Calculated properties

cubic cesium cadmium trichloride [Pm-3m, No. 221], +4.5% equibiaxial strain in (001) by rSCAN -> theoretical band gap 2.1 eV [measured: unstrained CsCdCl3 (P63/mmc): optical gap = 4.75 eV (optical absorption)]
GaInLi2S3Se [P1, No. 1] by PBEsol+D3(BJ) (remark: doubtful: it includes the strain energy of another functional's geometry) -> energy of mixing from Li2In2S3Se and Li2Ga2S3Se in the C2 structure 1.206 meV/atom
Sc4Mn5RuSn2 [C2/m] by HSE06 -> volume 19 Å³ per atom
Al2In3As3Sb2 [R3m, No. 160], +3% equibiaxial strain in (10-10) by MACE-MPA-0 (machine-learned potential) (remark: without LO-TO splitting) -> top optical phonon 307 cm⁻¹